DFT (r2SCAN) predicts that cesium thiocyanate (CsSCN) in Pnma has a volume of 26.7 Å³/atom. Experiment gives CsSCN (Pnma) a volume of 26.31 Å³/atom (diffraction).